| compound | space group | system | theory | result | measured |
|---|---|---|---|---|---|
| Nb1 Pt1 | Pmmm, #47 | - | r2SCAN meta-GGA | volume 16.5 Å³ per atom | - |
| Ni6 Si2 Zr3 | Im-3m, #229 | - | r2SCAN meta-GGA | density 7.55 g/cm³; energy above competing phases 10 meV/atom; cohesive energy 5.64 eV/atom; states at Fermi level 0.78 per eV per atom | - |
| Al3 B1 C3 | P-3c1, #165 | (10-10) surface plane | r2SCAN meta-GGA | surface energy 1.88 J/m² | - |
| germanium monoselenide | Cc, #9 | - | optB86b-vdW | energy of formation -0.23 eV per atom | GeSe (Pnma): formation enthalpy = -50.3 kJ/mol (298.15 K, fluorine combustion calorimetry) |
| Be1 Co2 Ni2 Si3 | Pn-3m, #224 | - | r2SCAN meta-GGA | bulk modulus 224 GPa | - |
| Ba7 Ge2 S6 | Imm2, #44 | (201) surface plane | r2SCAN meta-GGA | surface energy 0.37 J/m² | - |
| N1 Sb3 Th1 | P4/nmm, #129 | - | r2SCAN+rVV10 | energy of formation -0.83 eV per atom | - |
| Al1 Mn2 O6 | Pbcn, #60 | (131) surface plane | r2SCAN meta-GGA | surface energy 1.24 J/m² | - |
| Cs1 N6 Y2 Zr3 | P-3m1, #164 | face: (0 1 4) | a learned potential, on slabs that it relaxed and DFT didn't | share of the equilibrium shape on its main form of face, from slabs that a learned potential relaxed and DFT didn't 63 %; elongation of the equilibrium shape, from slabs that a learned potential relaxed and DFT didn't 1; sphericity of the equilibrium shape, from slabs that a learned potential relaxed and DFT didn't 0.63; share of the equilibrium shape on {014}, from slabs that a learned potential relaxed and DFT didn't 37 % | - |
| F2 La4 O4 Te1 | I4/mmm, #139 | - | r2SCAN meta-GGA | bulk modulus 89 GPa | - |
| Y2GaTe | Cmcm | - | r2SCAN+rVV10 | largest atomic moment 0.04 μB; magnetisation 0.02 T; size of the spin polarisation at Fermi level 6 % | - |
| pseudobrookite-type trititanium pentoxide | - | - | r2SCAN meta-GGA | calculated band gap 0.00 eV | Ti3O5 (C2/m): band gap = 0.3 eV (single crystal, 295 K, onset of optical conductivity from polarized reflectivity) |